Calculations on the magnesium zinc silicide MgZnSi (space group P4<sub>2</sub>/mmc, #131) (superlattice with 1/1 periodicity) with OFR2 yield an atomic volume of 19 Å³/atom.
Calculations on In2SbAs (space group P4/nmm) (2 + 2 superlattice) with DFT (PBEsol) yield an atomic volume of 25 Å³/atom.
With PET-MAD-S 1.6 (machine-learned potential), we obtain for Nb<sub>10</sub>CuAg intermetallic (space group Cmmm, #65) (superlattice with 2/2 periodicity) an atomic volume of 17 Å³/atom.
Calculations on the magnesium manganese selenide MgMnSe<sub>2</sub> (space group P4/nmm, #129) (superlattice with 4/4 periodicity) with r2SCAN meta-GGA (remark: not the ground state) yield an atomic volume of 20 Å³/atom.
With PET-OMAD-S (machine-learned potential), we obtain for stannite copper cadmium germanium selenide an atomic volume of 23 Å³/atom.
With PET-OMAD-S (machine-learned potential), we obtain for BaSr<sub>2</sub>CaIr<sub>4</sub> intermetallic (space group Pm, #6) (superlattice with 1/1 periodicity) an atomic volume of 27 Å³/atom.
With PET-OMat-S (machine-learned potential), we obtain for Ir<sub>3</sub>NiAu intermetallic (space group P2/c, #13) (superlattice with 2/2 periodicity) an atomic volume of 14 Å³/atom.
Calculations on paramontroseite VO2 (space group Pnma) with DFT (PBEsol) yield an atomic volume of 10 Å³/atom. In experiments on VO2 (Pnma), the volume is 11.21 Å³/atom (diffraction).
With DFT-LDA, we obtain for the aluminum gallium nitride AlGaN<sub>2</sub> (space group R3m, #160) (superlattice with 1/1 periodicity) an atomic volume of 11 Å³/atom.
With r2SCAN meta-GGA, we obtain for Co<sub>2</sub>Cu<sub>2</sub>NiAg intermetallic (space group Amm2, #38) (superlattice with 1/1 periodicity) (remark: doubtful: it relaxed to a cell whose proportions differ from the given one's by over 8%) an atomic volume of 12 Å³/atom.
Calculations on FeCo<sub>2</sub>Pt<sub>2</sub>Pd<sub>3</sub> intermetallic (space group P4/nmm, #129) (superlattice with 2/2 periodicity) with DFT (PBEsol) yield an atomic volume of 13 Å³/atom.
With DFT (PBEsol), we obtain for Sr<sub>3</sub>NBi (space group P6<sub>3</sub>/mmc, #194) an atomic volume of 29 Å³/atom.